Calculated properties

As measured, TiGe2 (Fddd) has a volume of 15.97 Å³/atom (diffraction). When C54 titanium digermanide [Fddd] is calculated with optB86b-vdW, the volume is 15.8 Å³/atom.

We ran PET-OMat-S (machine-learned potential) on Ge3Sn3N8 [Pm] and found that its volume is 14.9 Å³/atom.

We ran PBEsol on YZnPO [R-3m] ((10-10) plane strained biaxially by -0.8%) and found that its volume is 15.9 Å³/atom.

We ran MACE-MPA-0 (machine-learned potential) on Mg<sub>3</sub>CdZn<sub>2</sub>O<sub>6</sub> [Cm] (uniaxial strain ∥ [010]: +1.5%) and found that its volume is 13.0 Å³/atom.

When In<sub>2</sub>GaSb<sub>2</sub>As [P3m1] is calculated with PBEsol, the volume is 30.5 Å³/atom.

Measurements on unstrained GaN (P63mc) find a volume of 11.52 Å³/atom (diffraction). When gallium(III) nitride (GaN) ((0001) plane strained biaxially by +2%) is calculated with LDA, the volume is 11.8 Å³/atom.

When HfZr<sub>3</sub>O<sub>8</sub> [Cmmm] is calculated with PBE, the volume is 13.0 Å³/atom.

We ran PET-OMat-S+D3(BJ) (machine-learned potential) on HfSnO<sub>4</sub> [P2/c] and found that its volume is 12.2 Å³/atom.

When Sr2Ti2Bi2OF2 [I4/mmm] is calculated with BLYP, the volume is 21.8 Å³/atom.

We ran PBEsol on HgInSnO<sub>4</sub> [Pmc2<sub>1</sub>] and found that its volume is 13.7 Å³/atom.

Measurements on BiNbO4 (P-1) find a volume of 13.55 Å³/atom (diffraction). When bismuth niobate (BiNbO<sub>4</sub>) [P-4m2] is calculated with PBEsol, the volume is 12.3 Å³/atom.

When Sb2PCl [P3m1] is calculated with PBEsol, the volume is 24.7 Å³/atom.

When TiWSn<sub>4</sub> [Fdd2] ((001) plane strained biaxially by +1.5%) is calculated with PET-MAD-S 1.6 (machine-learned potential), the volume is 21.6 Å³/atom.

When zirconium(IV) sulfide (ZrS<sub>2</sub>) [P4<sub>2</sub>/nmc] is calculated with PET-MAD-S 1.6 (machine-learned potential), the volume is 21.1 Å³/atom.

In the lab, Se (P21/c) at ambient pressure shows a volume of 29.81 Å³/atom (299 K, diffraction). When selenium (Se) [Pmc2<sub>1</sub>] (under 4.5 GPa pressure) is calculated with LDA (remark: doubtful), the volume is 21.2 Å³/atom.

We ran rev-vdW-DF2 on Pb8SSe4Te3 [Pm] and found that its volume is 31.2 Å³/atom.

We ran GFN1-xTB (tight binding) on GaAlP<sub>2</sub> [Cm] and found that its volume is 21.9 Å³/atom.

When InAl<sub>3</sub>P<sub>4</sub> [Pm] (under 0.5 GPa pressure) is calculated with PET-MAD-S 1.6 (machine-learned potential), the volume is 21.6 Å³/atom.

We ran PBEsol on Pb<sub>2</sub>HfTiO<sub>6</sub> [R3m] and found that its volume is 13.2 Å³/atom.

We ran PET-OMAD-S (machine-learned potential) on YSc<sub>2</sub>In<sub>2</sub>N<sub>5</sub> [R-3m] ((0001) plane strained biaxially by +0.8%) and found that its volume is 12.5 Å³/atom.

We ran PBE on SrZrPd4Ga4 [P4mm] and found that its volume is 18.9 Å³/atom.

Measurements on unstrained CuSbS2 (Pnma) find a volume of 20.69 Å³/atom (diffraction). We ran PBE on chalcostibite copper antimony disulfide ((001) plane strained biaxially by +0.8%) and found that its volume is 21.5 Å³/atom.

When Mg<sub>4</sub>Zn<sub>3</sub>O<sub>7</sub> [Cm] (uniaxial strain ∥ [001]: -3%) is calculated with PBEsol, the volume is 9.4 Å³/atom.

We ran SevenNet-0 (machine-learned potential) on Sb<sub>2</sub>POI [P4/nmm] and found that its volume is 27.5 Å³/atom.